First-principles data

Compound & Space group & Case & Theory & Remark & Volume [Å³/atom] & experiment \\
\hline
rock-salt CsCl & Fm-3m & - & DFT (PBEsol) & - & 41.1 & volume 43.24 Å³/atom (diffraction) \\
cubic perovskite potassium vanadium trifluoride & - & - & r2SCAN meta-GGA & not the ground state & 14.1 & volume 14.10 Å³/atom (diffraction) \\
w-aluminum nitride & - & - & PET-OMAD-S (machine-learned potential) & - & 10.5 & volume 10.43 Å³/atom (diffraction) \\
InAlN2 & R3m & +1% biaxial strain in the (0001) plane & PET-MAD-S 1.6 (machine-learned potential) & - & 13.1 & - \\
c-boron arsenide & - & +2% biaxial strain in the (001) plane & GFN1-xTB (tight binding) & - & 13.4 & unstrained BAs (F-43m): volume 13.63 Å³/atom (diffraction) \\
zinc blende tin carbide & F$\bar{4}$3m & - & DFT (PBE) & - & 16.5 & - \\
defect chalcopyrite zinc indium selenide & - & - & PET-OMAD-S (machine-learned potential) & - & 26.5 & volume 26.60 Å³/atom (diffraction) \\
K$_2$HgO$_2$ & I4/mmm & - & PBE+D3 & - & 21.9 & volume 21.42 Å³/atom (diffraction) \\